When SrAl2Si2 (P-3m1) at ambient pressure is measured, a = 4.183, c = 7.41 Å (single crystal, 90 K, single-crystal diffraction). With r²SCAN, we obtain for SrAl2Si2 (space group P-3m1) (at 3 GPa) a lattice constant a of 4.135 Å, a lattice constant c of 7.311 Å, a density of 3.033 g/cm³, a mean distance to the nearest neighbour of 2.623 Å, a shortest distance from Si to its first shell of neighbours of 2.498 Å and a longest distance from Si to its first shell of neighbours of 2.551 Å.
With PET-OMAD-S+D3(BJ) (machine-learned potential), we obtain for Cs2Pt3S2Se2 (space group Fmm2) ((001) in-plane biaxial strain of -1%) an energy relative to the unstrained cell of 1.269 meV/atom and a mean in-plane stress, positive in tension of -0.836 GPa.
Experiment gives Se (P21/c) a volume of 29.81 Å³/atom (299 K, diffraction). With GGA-PBEsol, we obtain for Se (space group Pmma) a volume of 21.8 Å³/atom.
With GGA-PBEsol, we obtain for InAlPAs (space group R3m) (-1% biaxial strain in the (0001) plane) a lattice constant a of 4.034 Å, a lattice constant c of 20.21 Å, a density of 4.332 g/cm³, a mean distance to the nearest neighbour of 2.462 Å, a shortest distance from In to its first shell of neighbours of 2.546 Å and a longest distance from In to its first shell of neighbours of 2.557 Å.
With rigid-ion Morse (force field), we obtain for ZrGeSi2O8 (space group Pm) a lowest optical phonon at the zone centre (negative if imaginary) of -161.4 cm⁻¹.
Experimentally, WSi2 (I4/mmm) has a volume of 13.48 Å³/atom (diffraction). Calculations on WSi2 (space group Fm-3m) with MACE-MPA-0 (machine-learned potential) yield a volume of 16.3 Å³/atom.
Calculations on thortveitite-type In2Ge2O7 (space group C2/m) (applied [100]–[010] shear of +3.6%) with GGA-PBE yield a hole mass (harmonic mean over directions) of 1.298 m_e.
Calculations on AuZnAl (space group F-43m) with GGA-PBEsol yield a volume of 17.9 Å³/atom.
With GGA-PBEsol, we obtain for CsLuF4 (space group R-3m) (remark: doubtful) a hole mass (harmonic mean over directions) of 4.325 m_e.
As measured, Al0.5In0.5N (alloy, wurtzite, P63mc) has an optical gap of 2.56 eV (film, sputtered on sapphire, degenerate n-type 10^20-10^21 cm-3, Burstein-Moss shifted). Calculations on InAlN2 (space group R3m) with rev-vdW-DF2 yield a calculated band gap of 0.47 eV.
With rVV10, we obtain for WMo3Te8 (space group P-6m2) (uniaxial strain ε = -2% along [11-20]) an energy relative to the unstrained cell of 3.736 meV/atom and a uniaxial stress, positive in tension of -2.304 GPa.
Calculations on SrPbTiSnO6 (space group Pmm2) (-3% biaxial strain in the (001) plane) with DFT-LDA yield a longest distance from Sr to its first shell of neighbours of 3.122 Å and a strain normal to the (001) plane of 4.521 %.
With vdW-DF-C09, we obtain for W3Mo2Si10 (space group C2/m) (-1% uniaxial strain along [001]) a calculated band gap of 0.00 eV.
Calculations on TaSiC2 (space group P6_3mc) with r²SCAN yield a density of states within about 0.4 eV of the Fermi level of 0.328 states/eV per atom.
With PET-MAD-S 1.6+D3(BJ) (machine-learned potential), we obtain for W2SSe3 (space group P3m1) a volume of 20.0 Å³/atom.
Calculations on HfSi3O8 (space group P2) ((001) in-plane biaxial strain of -0.75%) with GGA-PBE (remark: doubtful) yield a hole mass (harmonic mean over directions) of 1.894 m_e.